Simulation summary

* tetragonal SnTiPb2O6 [I4mm]: DFT (PBEsol) atomic volume 13 A^3/atom
* tetragonal Ca4CI4 [I4/mmm], at a pressure of 4.5 GPa: DFT (PBE) atomic volume 27 A^3/atom
* hexagonal Co6MoTi [P-6m2]: DFT (PBEsol) atomic volume 11 A^3/atom
* PX-phase lead titanate, +1% (001) biaxial strain: DFT (PBEsol) atomic volume 15 A^3/atom; vs measured: unstrained PbTiO3 (I4/m): volume = 14.65 Å³/atom (293 K, diffraction)
* monoclinic MoW6Ta [P2/m], -2% (001) biaxial strain: DFT (PBEsol) atomic volume 16 A^3/atom
* AgInPBr [I212121], at 4 GPa: PET-MAD-S 1.6 (machine-learned potential) atomic volume 26 A^3/atom
* trigonal Ga3Ni2 [P-3m1]: PET-OMat-S (machine-learned potential) atomic volume 14 A^3/atom; vs measured: volume = 13.89 Å³/atom (diffraction)
* cubic In2RuLi [Fm-3m], +4.5% (110) biaxial strain: SevenNet-0 (machine-learned potential) atomic volume 18 A^3/atom; vs measured: unstrained In2RuLi (Fm-3m): volume = 16.69 Å³/atom (diffraction)
* orthorhombic Al5Ag3 [Amm2]: DFT (PBEsol) atomic volume 16 A^3/atom
* tetragonal Al4Co [I4/m]: DFT (PBEsol) atomic volume 14 A^3/atom
* trigonal Sn2GeTe3 [P-3m1], -2% (11-20) biaxial strain: r2SCAN meta-GGA atomic volume 30 A^3/atom
* InAl2P3 [P3m1]: PET-MAD-S 1.6 (machine-learned potential) atomic volume 22 A^3/atom